{"formula": "magnesium zirconium antimonide MgZrSb2", "sg": "P-3m1, #164", "case": "(10-10) surface, t_film = 10.6 Å", "xc": "LDA", "remark": "doubtful: it includes the strain energy of another functional's geometry", "surface energy per unit area [J/m²]": 0.98}
{"formula": "niobium gallium carbide MAX phase", "sg": "P63/mmc, #194", "xc": "r²SCAN-L", "DOS within ~0.4 eV of EF [states/eV per atom]": 0.410}
{"formula": "Ti3NbRu4", "sg": "P4/mmm", "case": "(110) surface, 10.8 Å film", "xc": "PBEsol", "DOS within ~0.2 eV of EF [states/eV per atom]": 0.710}
{"formula": "post-perovskite magnesium metagermanate", "sg": "Cmcm, #63", "expt.": "MgGeO3 (Pbca): optical gap = 5.68 eV (polycrystal, 295 K, diffuse reflectance)", "xc": "TASK", "calculated bandgap [eV]": 4.82}
{"formula": "Ba-Pd-Zn-Ga compound Ba2PdZn3Ga4", "sg": "P-4m2, #115", "case": "neutral Ba vacancy, supercell size: 30 atoms", "xc": "HSE06", "DOS within ~0.4 eV of EF [states/eV per atom]": 0.368}
{"formula": "W-Ru-Co compound W2Ru5Co", "sg": "Amm2, #38", "case": "Ta substitutional on W (site 1 of 2), substituted fraction x = 1/8", "xc": "r2SCAN", "substitutional energy [eV]": -0.46}
{"formula": "Te4O9", "sg": "R-3", "case": "Bi substituting for Te (6-fold site), 1 in 8", "xc": "SevenNet-l3i5 (machine-learned potential)", "remark": "doubtful: it includes the strain energy of another functional's geometry", "substitutional energy [eV]": 1.30}
{"formula": "hafnium palladium silicide Hf2PdSi2", "sg": "C2/m, #12", "case": "(100) surface, t_film = 13.4 Å", "xc": "r2SCAN", "DOS within ~0.2 eV of EF [states/eV per atom]": 0.451}
{"formula": "dititanium nitride (Ti2N)", "sg": "P-31m, #162", "xc": "LDA", "DOS within ~0.2 eV of EF [states/eV per atom]": 0.869}
{"formula": "Co-Pt compound CoPt2", "sg": "I4/mmm, #139", "case": "(100) surface, t_film = 4.0 Å", "xc": "HISS", "E_vac − EF [eV]": 4.50}
{"formula": "La-Ni-Ag compound LaNi2Ag3", "sg": "P6/mmm, #191", "xc": "r2SCAN", "DOS within ~0.4 eV of EF [states/eV per atom]": 0.497}
{"formula": "InSbSe", "case": "Te substituting for Sb (site 2 of 2) in a sheet, 1 in 12", "xc": "LDA", "remark": "doubtful: it includes the strain energy of another functional's geometry", "substitutional energy [eV]": 0.53}